Computed values

According to vdW-DF-C09, Ti2Pt3Se10 [P-3m1] has a theoretical energy gap of 0.0 eV.
At the PBE+D3(BJ) level, AgAlO2 [P4/mmm] (on the lattice of AuAlO2) shows a mean nearest-neighbor separation of 2.015 Å and a ⟨d⟩ from the Ag site to its 8 NNs of 2.643 Å.
At the DFT (PBEsol) level, ordered MnS0.5Se0.5 [C222] ([001]–[100] shear strain: +3.38%) shows a magnetic moment of 0.0 μB per atom.
In the lab, SiZrO4 (I41/amd) at ambient pressure shows a volume of 10.95 Å³/atom (diffraction). According to SevenNet-l3i5 (machine-learned potential), SiZrO4 [P-4m2] (at 3 GPa) has a V/N of 10 Å³ per atom.
At the PET-OMAD-S (machine-learned potential) level, ordered Sn0.1Ge0.9 [Imm2] shows a V/N of 24 Å³ per atom.
According to PET-MAD-S 1.6 (machine-learned potential), zinc-blende Si0.5Ge0.5 has a formation energy of 0.0 eV/atom.
At the r²SCAN+rVV10 level, Ru3Al [Immm] (remark: doubtful: it includes the strain energy of another functional's geometry) shows a formation energy of -0.2 eV/atom.
Experiment gives K2SrNiN6O12 (Fm-3) a volume of 13.18 Å³/atom (diffraction). According to MACE-MPA-0 (machine-learned potential), K2SrNiN6O12 [Fm-3] has a V/N of 14 Å³ per atom.
At the PET-OMat-S (machine-learned potential) level, BaCaW2O8 [I-4] (at 10 GPa) shows a V/N of 14 Å³ per atom.
At the DFT (PBE) level, PbZnS2 [I4/mcm] shows a lowest zone-center optical phonon frequency (negative if imaginary) of -48.83 1/cm.
According to PET-OMat-S (machine-learned potential), ZrCoSi2 [P4/mmm] (remark: without LO-TO splitting) has an ω_max(Γ) of 373 1/cm.
At the DFT (PBE) level, Nb2CrCo9 [P6_3mc] shows a maximum local spin moment of 2.610 μB.
According to r2SCAN meta-GGA, Ag2GeWSe6 [R3] (remark: doubtful: it includes the strain energy of another functional's geometry) has a formation energy of -0.2 eV/atom.
According to MACE-MPA-0 (machine-learned potential), Al2InN3 [Cmc2_1] (+3% equibiaxial strain in (001)) has a V/N of 13 Å³ per atom.
At the optB88-vdW level, InGa2AlSe6 [R3] (uniaxial strain ε = -2% along [0001]) shows an E(ε) − E(0) of 2.419 meV atom⁻¹ and a uniaxial stress σ (positive in tension) of -1.657 GPa.
In experiments on unstrained Al2S3 (wurtzite), the band gap is 4.1 eV (298 K). At the vdW-DF-cx level, aluminium sulfide (Al2S3) [Cc] (lattice fixed to that of Al2Se3) shows a theoretical energy gap of 2.6 eV.